Calculated properties

orthorhombic Dy2S3 (Pnma) was studied in r²SCAN, where its highest polar longitudinal frequency equals 345 cm-1. Within r2SCAN+rVV10, SrCuSb (P63/mmc) (at 600 K) is found to have a frequency below which heat is carried in 100 nm grains (50%) of 64 cm-1 and a frequency below which heat is carried in 100 nm grains (90%) of 120 cm-1. rhombohedral ordered In1.5Al0.5O3 (R-3) (evaluated at temperature T = 300 K) was studied in r²SCAN, where its frequency below which heat is carried (50%) equals 59 cm-1 and its frequency below which heat is carried (90%) equals 118 cm-1. orthorhombic YAlC (Cmcm) was studied in r2SCAN+rVV10, where its highest phonon frequency equals 648 cm-1, its mean phonon frequency equals 322 cm-1, its Debye temperature of the mean phonon frequency equals 619 K, its widest phonon gap equals 71 cm-1, its zero point energy equals 60.0 meV/atom and its isochoric specific heat at 298 K equals 0.469 J/(g K). fluoborite (Mg3(BO3)F3) was studied in r²SCAN, where its rms displacement at 298 K (F, c) equals 0.082 Å and its rms displacement at 298 K (F, perpendicular to c) equals 0.086 Å. Within r²SCAN, tetragonal Ba4PdP2 (I-42d) is found to have a powder d of 23.1 pm/V, a largest d with pump and harmonic polarised alike of 31.5 pm/V and a Miller ratio of 0.022 pm/V. Experiment gives Na2HPO3·5H2O (Pmn21) a refractive index of 1.443 (at 589 nm, 298 K). Within r²SCAN, orthorhombic Na2HPO3·5H2O (Pmn2_1) is found to have a refractive indices for light polarised (along a) of 1.459, a refractive indices for light polarised (along b) of 1.473 and a refractive indices for light polarised (along c) of 1.456. Within r²SCAN, B2 LaTl is found to have a resistivity at 300 K of 56.0 μΩ cm. Within HSE06 + spin-orbit coupling, valence-band holes in tetragonal ordered GaSb0.5P0.5 (I-42d) is found to have a Seebeck coefficient at 300 K (doping 1e+18 per cm³) of 392 μV/K, a Seebeck coefficient at 300 K (doping 1e+19 per cm³) of 217 μV/K, a Seebeck coefficient at 300 K (doping 1e+20 per cm³) of 100 μV/K and a Seebeck coefficient at 300 K (doping 1e+21 per cm³) of 37 μV/K. Measurements on Ca2Si (Pnma) find a refractive index of 3.53 (film, transmission and reflection spectra). cubic Ca2Si was studied in r²SCAN, where its electronic permittivity equals 9.69, its ionic permittivity equals 6.39, its refractive index equals 3.11, its birefringence equals 0.000, its reflectance below the gap equals 0.264 and its electronic polarisability equals 16.3 Å³ per formula unit. Within r²SCAN, zircon-type ScPO4 is found to have an electronic permittivity of 3.55, an ionic permittivity of 7.46, a refractive index of 1.88, a birefringence of 0.128, a reflectance below the gap of 0.094 and an electronic polarisability of 6.90 Å³ per formula unit. thio-LISICON Li4GeS4 was studied in r²SCAN, where its electron Frohlich coupling equals 2.88, its electron polaron binding equals 101 meV, its electron polaron mass equals 1.4 m_e, its hole Frohlich coupling equals 3.43, its hole polaron binding equals 120 meV and its hole polaron mass equals 2.6 m_e. Within r²SCAN, tetragonal YRu2Ge2 (I4/mmm) is found to have a plasma energy (a) of 3.8 eV and a plasma energy (c) of 5.2 eV. monoclinic Co(VO)2(PO4)2 (P2_1/c) was studied in r2SCAN+U, where its formation energy equals -2.38 eV per atom. Within r2SCAN + spin-orbit coupling, CB electrons in cubic BaSi2 (P4_332) (remark: The undoped crystal's own electrons and holes change the coefficient by 10 μV/K or more up to 10¹⁹ per cm³ at 300 K, up to 10²⁰ at 600 K and up to 10²¹ at 900 K, and the second set's often at heavier doping and lower temperature too. Those values, of which some even have their sign reversed, hang on the gap, and on giving electrons and holes the same relaxation time. r2SCAN usually makes a gap too narrow. HSE06 gives these bands a gap of 0.36 eV) is found to have a Seebeck coefficient at 600 K (doping 1e+18 per cm³) of 130 μV/K, a Seebeck coefficient at 600 K (doping 1e+19 per cm³) of 98 μV/K, a Seebeck coefficient at 600 K (doping 1e+20 per cm³) of -179 μV/K and a Seebeck coefficient at 600 K (doping 1e+21 per cm³) of -145 μV/K. monoclinic Mg3Se2S (Cc) was studied in r2SCAN+rVV10 and r2SCAN, where its elastic constant (C11) equals 84.9 GPa, its elastic constant (C12) equals 41.8 GPa, its elastic constant (C13) equals 35.7 GPa, its elastic constant (C22) equals 84.8 GPa, its elastic constant (C23) equals 35.9 GPa and its elastic constant (C33) equals 90.5 GPa.